chalcopyrite cadmium germanium arsenide | r2SCAN+rVV10 | lattice thermal conductivity along a at 300 K by the Boltzmann equation in r2SCAN 7.04 W/(m K) | lattice thermal conductivity along b at 300 K by the Boltzmann equation in r2SCAN 7.04 W/(m K) | lattice thermal conductivity along c at 300 K by the Boltzmann equation in r2SCAN 7.07 W/(m K) | free path beyond which half of the heat is carried at 300 K by the Boltzmann equation in r2SCAN 233.7 nm | mean lattice thermal conductivity with one isotope of each element at 300 K by the Boltzmann equation in r2SCAN 7.13 W/(m K) | share of the heat-carrying phonons' scattering that is by four-phonon collisions at 300 K by the Boltzmann equation in r2SCAN 14.5 %; vs measured: thermal conductivity 4.18 W/(m K) (single crystal, in the basal plane), thermal conductivity 4 W/(m K) (polycrystal, 300 K)
PtSnO4 (I41md) | DFT-r2SCAN | lattice thermal conductivity along a at 300 K by the Boltzmann equation in r2SCAN 16.86 W/(m K) | lattice thermal conductivity along b at 300 K by the Boltzmann equation in r2SCAN 16.86 W/(m K) | lattice thermal conductivity along c at 300 K by the Boltzmann equation in r2SCAN 24.90 W/(m K) | free path beyond which half of the heat is carried at 300 K by the Boltzmann equation in r2SCAN 60.7 nm | mean lattice thermal conductivity with one isotope of each element at 300 K by the Boltzmann equation in r2SCAN 19.86 W/(m K) | share of the heat-carrying phonons' scattering that is by four-phonon collisions at 300 K by the Boltzmann equation in r2SCAN 15.5 %
AlGaAg2Te4 (I-4) | r2SCAN+rVV10 | lattice thermal conductivity along a at 300 K by the Boltzmann equation in r2SCAN 1.60 W/(m K) | lattice thermal conductivity along b at 300 K by the Boltzmann equation in r2SCAN 1.60 W/(m K) | lattice thermal conductivity along c at 300 K by the Boltzmann equation in r2SCAN 1.45 W/(m K) | free path beyond which half of the heat is carried at 300 K by the Boltzmann equation in r2SCAN 51.6 nm | mean lattice thermal conductivity with one isotope of each element at 300 K by the Boltzmann equation in r2SCAN 1.56 W/(m K) | share of the heat-carrying phonons' scattering that is by four-phonon collisions at 300 K by the Boltzmann equation in r2SCAN 26.9 %
rock-salt YN (Fm-3m) | DFT-r2SCAN | lattice thermal conductivity along a at 300 K by the Boltzmann equation in r2SCAN 21.22 W/(m K) | lattice thermal conductivity along b at 300 K by the Boltzmann equation in r2SCAN 21.22 W/(m K) | lattice thermal conductivity along c at 300 K by the Boltzmann equation in r2SCAN 21.22 W/(m K) | free path beyond which half of the heat is carried at 300 K by the Boltzmann equation in r2SCAN 36.2 nm | mean lattice thermal conductivity with one isotope of each element at 300 K by the Boltzmann equation in r2SCAN 21.23 W/(m K) | share of the heat-carrying phonons' scattering that is by four-phonon collisions at 300 K by the Boltzmann equation in r2SCAN 7.7 %
RuAsTe (P21/c) | DFT-r2SCAN | lattice thermal conductivity along a at 300 K by the Boltzmann equation in r2SCAN 21.42 W/(m K) | lattice thermal conductivity along b at 300 K by the Boltzmann equation in r2SCAN 22.78 W/(m K) | lattice thermal conductivity along c at 300 K by the Boltzmann equation in r2SCAN 23.60 W/(m K) | free path beyond which half of the heat is carried at 300 K by the Boltzmann equation in r2SCAN 83.1 nm | mean lattice thermal conductivity with one isotope of each element at 300 K by the Boltzmann equation in r2SCAN 24.31 W/(m K) | share of the heat-carrying phonons' scattering that is by four-phonon collisions at 300 K by the Boltzmann equation in r2SCAN 3.1 %
ThSr3Se7 (Imm2) | r2SCAN+rVV10 | lattice thermal conductivity along a at 300 K by the Boltzmann equation in r2SCAN 1.39 W/(m K) | lattice thermal conductivity along b at 300 K by the Boltzmann equation in r2SCAN 1.07 W/(m K) | lattice thermal conductivity along c at 300 K by the Boltzmann equation in r2SCAN 1.15 W/(m K) | free path beyond which half of the heat is carried at 300 K by the Boltzmann equation in r2SCAN 18.3 nm | mean lattice thermal conductivity with one isotope of each element at 300 K by the Boltzmann equation in r2SCAN 1.21 W/(m K) | share of the heat-carrying phonons' scattering that is by four-phonon collisions at 300 K by the Boltzmann equation in r2SCAN 9.0 %
CuKSe (P63/mmc) | r2SCAN+rVV10 | lattice thermal conductivity along a at 300 K by the Boltzmann equation in r2SCAN 4.05 W/(m K) | lattice thermal conductivity along b at 300 K by the Boltzmann equation in r2SCAN 4.05 W/(m K) | lattice thermal conductivity along c at 300 K by the Boltzmann equation in r2SCAN 1.73 W/(m K) | free path beyond which half of the heat is carried at 300 K by the Boltzmann equation in r2SCAN 23.2 nm | mean lattice thermal conductivity with one isotope of each element at 300 K by the Boltzmann equation in r2SCAN 3.32 W/(m K) | share of the heat-carrying phonons' scattering that is by four-phonon collisions at 300 K by the Boltzmann equation in r2SCAN 11.8 %
Mg2Te3O8 (C2/c) | DFT-r2SCAN | lattice thermal conductivity along a at 300 K by the Boltzmann equation in r2SCAN 3.38 W/(m K) | lattice thermal conductivity along b at 300 K by the Boltzmann equation in r2SCAN 2.79 W/(m K) | lattice thermal conductivity along c at 300 K by the Boltzmann equation in r2SCAN 3.65 W/(m K) | free path beyond which half of the heat is carried at 300 K by the Boltzmann equation in r2SCAN 30.2 nm | mean lattice thermal conductivity with one isotope of each element at 300 K by the Boltzmann equation in r2SCAN 3.25 W/(m K) | share of the heat-carrying phonons' scattering that is by four-phonon collisions at 300 K by the Boltzmann equation in r2SCAN 6.8 %